Within DFT-PBEsol, stannite-type Cu$_2$CdSnSe$_4$ (under biaxial strain of -1.2% in the (100) plane) is found to have a softest optical mode frequency at q = 0 (negative if unstable) of 42.49 cm-1.

Within HSE12s, RhCu$_5$ (Cmmm) (under +5.4% shear between [100] and [001]) is found to have a calculated band-gap energy of 0.00 eV.

Within r2SCAN+D3(BJ)-ATM, ordered Mg$_{0.5}$Cd$_{0.5}$S (I$\bar{4}$2d) is found to have a calculated band-gap energy of 2.75 eV.

IrIn$_2$ (C2/m) (under biaxial strain of +4.5% in the (001) plane) was studied in DFT-PBEsol (remark: without LO-TO splitting), where its highest optical phonon frequency at Γ equals 170 cm-1.

NaICl (P1) was studied in DFT-r2SCAN (remark: doubtful), where its electron effective mass equals 1.46 m_0.

K$_6$B$_2$AsP$_3$ (P1) was studied in DFT-r2SCAN, where its avg. NN distance (As) equals 1.873 Å.

ordered Mg$_{0.5}$Zn$_{0.5}$S$_{0.75}$Se$_{0.25}$ (P3m1) was studied in DFT-HSE06, where its calculated band-gap energy equals 3.27 eV.

Within DFT-PBEsol, SrPtP$_2$ (P2/m) (in the SrPtAs$_2$ lattice) (remark: without LO-TO splitting) is found to have a highest optical phonon frequency at Γ of 318 cm-1.

Measurements on MgAu2F8 (P21/c) find a volume of 14.02 Å³/atom (diffraction). MgAu$_2$F$_8$ (C2/m) was studied in optB88-vdW, where its volume per atom equals 13.8 Å^3/atom.

When NaCN (Fm-3m) is measured, the formation enthalpy is -89.79 kJ/mol (298 K). low-temperature orthorhombic NaCN (Pmmn) was studied in DFT-r2SCAN, where its E$_f$ equals -0.35 eV atom⁻¹.

B$_3$N$_2$P (I$\bar{4}$m2) was studied in PET-OMat-S (machine-learned potential), where its VRH shear modulus G equals 208.9 GPa, its E$_{Hill}$ equals 492.2 GPa, its elastic stiffness coefficient c$_{11}$ equals 513.1 GPa, its elastic stiffness coefficient c$_{12}$ equals 67.25 GPa, its elastic stiffness coefficient c$_{13}$ equals 152.9 GPa and its elastic stiffness coefficient c$_{33}$ equals 531.6 GPa.

Within PET-OMat-S (machine-learned potential), ordered Sc$_{0.5}$In$_{0.25}$Ga$_{0.25}$N (C2/m) is found to have an E$_f$ of -0.87 eV atom⁻¹.